DFT results

crystal	symmetry	system	method	remark	result	lab value
CuNiRu	Imm2, no. 44	pressurized to 7.5 GPa	WC	-	average DOS within approximately ±0.2 eV of the Fermi level 1.457 states/eV per atom; avg. Fermi velocity vF 2.109 10⁵ m/s	-
B4Cr2InV	Pmmm, no. 47	-	HSE06	-	average DOS within approximately ±0.2 eV of the Fermi level 0.263 states/eV per atom; G_Hill 115.3 GPa; Young's modulus (Voigt–Reuss–Hill average) 296.7 GPa; Hill-averaged Poisson ratio 0.286; polycrystalline P-wave velocity 7.479 km/s; transverse wave speed cT in a polycrystalline solid 4.093 km/s	-
MnO4V	Cmmm, no. 65	-	r²SCAN	doubtful	average DOS within approximately ±0.2 eV of the Fermi level 0.273 states/eV per atom; spin polarisation of the electronic states near the Fermi level 99.99 %; highest spin moment of any atom 3.055 μB	-
BaSrCuP2	Cmc21	+2% biaxial strain in the (001) plane	r²SCAN	-	average DOS within approximately ±0.2 eV of the Fermi level 0.592 states/eV per atom; strain energy Es 4.854 meV atom⁻¹; half-trace of the in-plane stress tensor (compression negative) 1.427 GPa	-
AsSe2	R-3m	-	rVV10	doubtful: it relaxed to a cell whose proportions differ from the given one's by over 8%	average DOS within approximately ±0.2 eV of the Fermi level 0.740 states/eV per atom	-
Ag2Al4CuIr	P3m1, no. 156	(0001)-plane biaxial strain: +1.5%	SCAN	-	average DOS within approximately ±0.2 eV of the Fermi level 0.227 states/eV per atom	-
Nb3Ta2Te4	Cm, no. 8	-	PBEsol	-	average DOS within approximately ±0.2 eV of the Fermi level 0.582 states/eV per atom	-
PdPt2SbTe	P21/m, no. 11	using the PdPt2AsTe cell parameters	rMS-RPBEl	doubtful: the cells may differ in a second way, such as a distortion that only some of them made, so their differences needn't come from the stated change	average DOS within approximately ±0.2 eV of the Fermi level 0.362 states/eV per atom	-
CoCu2Hf2IrSc2	P-4m2, no. 115	(100)-plane biaxial strain: +3%	PBEsol	-	average DOS within approximately ±0.2 eV of the Fermi level 0.760 states/eV per atom; strain energy Es 18.41 meV atom⁻¹; half-trace of the in-plane stress tensor (compression negative) 5.816 GPa	-
Ge2IrPtSi2	R-3m, no. 166	-	r²SCAN	-	average DOS within approximately ±0.2 eV of the Fermi level 0.199 states/eV per atom	-
NbC	Fm-3m	on the lattice of HfC	r²SCAN	-	average DOS within approximately ±0.2 eV of the Fermi level 0.401 states/eV per atom; avg. Fermi velocity vF 7.628 10⁵ m/s; G_Hill 163.1 GPa; Young's modulus (Voigt–Reuss–Hill average) 390.0 GPa; single-crystal elastic constant C11 442.5 GPa; single-crystal elastic constant C12 99.45 GPa	unstrained NbC (B1, Fm-3m): shear modulus 188 GPa (300 K); unstrained NbC (Fm-3m): Young's modulus 455 GPa (nanoindentation); unstrained NbC (rock salt, Fm-3m): C11 620 GPa (single crystal), C12 200 GPa (single crystal)
Hf2NbC2N	Imm2	-	HSE06	-	average DOS within approximately ±0.2 eV of the Fermi level 0.234 states/eV per atom	-
Mo3Fe2	P4/mmm	-	LDA	-	average DOS within approximately ±0.2 eV of the Fermi level 1.123 states/eV per atom; spin polarisation of the electronic states near the Fermi level 29.47 %; highest spin moment of any atom 1.629 μB	-
Co3Ga	Pm-3m	-	PBEsol+SOC	-	average DOS within approximately ±0.2 eV of the Fermi level 1.606 states/eV per atom; highest spin moment of any atom 1.332 μB; largest single-atom μ_orb (magnitude) 0.098 μB	-
Ni2PdPtW2	P4mm, no. 99	-	vdW-DF-cx	-	average DOS within approximately ±0.2 eV of the Fermi level 0.875 states/eV per atom	-
LaY4	R-3m, no. 166	-	PBEsol	-	average DOS within approximately ±0.2 eV of the Fermi level 1.433 states/eV per atom; G_Hill 24.19 GPa; Young's modulus (Voigt–Reuss–Hill average) 60.20 GPa; single-crystal elastic constant C11 77.96 GPa; single-crystal elastic constant C12 22.12 GPa; single-crystal elastic constant C13 18.02 GPa	-
Co4NiRh3	P4mm, no. 99	-0.75% [110] uniaxial strain	GAM	-	average DOS within approximately ±0.2 eV of the Fermi level 1.234 states/eV per atom; spin polarisation of the electronic states near the Fermi level -42.24 %; highest spin moment of any atom 1.922 μB	-
VRh	Cmmm	-	WC	-	average DOS within approximately ±0.2 eV of the Fermi level 0.782 states/eV per atom; avg. Fermi velocity vF 2.678 10⁵ m/s	-
Ga2LaPt2	P4/nmm, no. 129	-	vdW-DF2	-	average DOS within approximately ±0.2 eV of the Fermi level 0.743 states/eV per atom	-
UNiGa	P-62m	-	LDA	-	average DOS within approximately ±0.2 eV of the Fermi level 1.861 states/eV per atom; spin polarisation of the electronic states near the Fermi level 69.19 %; highest spin moment of any atom 1.532 μB	-
Hf2GaSi2	Immm	-	PBEsol	-	average DOS within approximately ±0.2 eV of the Fermi level 0.414 states/eV per atom	-
Pd2Si	P-62m	+1.5% uniaxial strain along [11-20], other dimensions held	HSE06	-	average DOS within approximately ±0.2 eV of the Fermi level 0.165 states/eV per atom; strain energy Es 2.411 meV atom⁻¹; tension-positive uniaxial stress 3.591 GPa	-
Ga2LaNiPt4	R-3m, no. 166	-	PBEsol	-	average DOS within approximately ±0.2 eV of the Fermi level 0.675 states/eV per atom	-
In4AlPBi4	Imm2	-	r²SCAN	-	average DOS within approximately ±0.2 eV of the Fermi level 0.050 states/eV per atom	-
AsAuSe	P21/m, no. 11	pressurized to 4.5 GPa	PBEsol	doubtful	average DOS within approximately ±0.2 eV of the Fermi level 0.339 states/eV per atom	-
delta-NTa	-	pressurized to 5 GPa	LAK	-	average DOS within approximately ±0.2 eV of the Fermi level 0.402 states/eV per atom; avg. Fermi velocity vF 10.13 10⁵ m/s	-
AsPdRu	F-43m, no. 216	using the RuPdP cell parameters	r2SCAN+rVV10	-	average DOS within approximately ±0.2 eV of the Fermi level 0.355 states/eV per atom; avg. Fermi velocity vF 7.838 10⁵ m/s	-
Sr2Cu2Al	R-3m	+2.4% biaxial strain in the (0001) plane	PBEsol	-	average DOS within approximately ±0.2 eV of the Fermi level 0.674 states/eV per atom; strain energy Es 11.78 meV atom⁻¹; half-trace of the in-plane stress tensor (compression negative) 2.541 GPa	-
In4La3Zn2	C2/m, no. 12	-	vdW-DF3-opt1	-	average DOS within approximately ±0.2 eV of the Fermi level 0.699 states/eV per atom	-
Au2InTi	P4/mmm, no. 123	-	LDA (VWN)	-	average DOS within approximately ±0.2 eV of the Fermi level 0.858 states/eV per atom; avg. Fermi velocity vF 4.118 10⁵ m/s; spin polarisation of the electronic states near the Fermi level -3.33 %; highest spin moment of any atom 0.177 μB	-
cubic Al3Ti	-	(001)-plane biaxial strain: -0.75%	WC	-	average DOS within approximately ±0.2 eV of the Fermi level 0.585 states/eV per atom; avg. Fermi velocity vF 5.227 10⁵ m/s; strain energy Es 1.242 meV atom⁻¹; half-trace of the in-plane stress tensor (compression negative) -1.748 GPa	-
CoPt2Si3Ti3	P3m1, no. 156	-	PBEsol	-	average DOS within approximately ±0.2 eV of the Fermi level 0.543 states/eV per atom	-